* Cr2RuBC (space group Pnnm): DFT-PBE average volume per atom 10 Å^3/atom
* KLaHfTiO₆ (space group Pmm2, No. 25), (100) biaxial strain, ε = -1.2%: DFT-PBEsol average volume per atom 13 Å^3/atom
* Ca6ZrO8 (space group Fm-3m): DFT-PBEsol average volume per atom 14 Å^3/atom
* hexagonal close-packed technetium: MACE-MPA-0 (machine-learned potential) average volume per atom 15 Å^3/atom [measured: volume 14.30 Å³/atom (diffraction)]
* Ta₃CN₂ (space group Amm2, No. 38), under uniaxial strain of +2.25% in the [010] direction: DFT-PBE average volume per atom 12 Å^3/atom
* SmTiO₂S (space group P4/mmm, No. 123): DFT-PBE average volume per atom 15 Å^3/atom
* Fe₄CoPdNi₂ (space group Amm2, No. 38), (001) biaxial strain, ε = +1.5%: PET-OMat-S (machine-learned potential) average volume per atom 12 Å^3/atom
* NaAuCl2 (space group P4/mmm): SevenNet-0 (machine-learned potential) average volume per atom 22 Å^3/atom